First-principles data

| Crystal | Space group | Functional | Incompressibility [GPa] | measured |
|---|---|---|---|---|
| La2LuZr4S10 | No. 63 | DFT (r2SCAN) | 91 | - |
| Ho2ScHfRe6Os2 | P3m1 | DFT (r2SCAN) | 240 | - |
| Zr4Co7Sn4 | No. 121 | DFT (r2SCAN) | 145 | - |
| Co3Ru3In2Al4 | No. 123 | DFT (r2SCAN) | 175 | - |
| Hf3N4 | R-3m | r2SCAN+rVV10 | 229 | Hf3N4 (I-43d): bulk modulus 227 GPa (powder, compression measurements) |
| Ag3Al5S9 | No. 9 | r2SCAN+rVV10 | 55 | - |
| Y2Ge3S3Br3 | No. 162 | DFT (r2SCAN) | 14 | - |
| InTe2 | No. 164 | r2SCAN+rVV10 | 51 | - |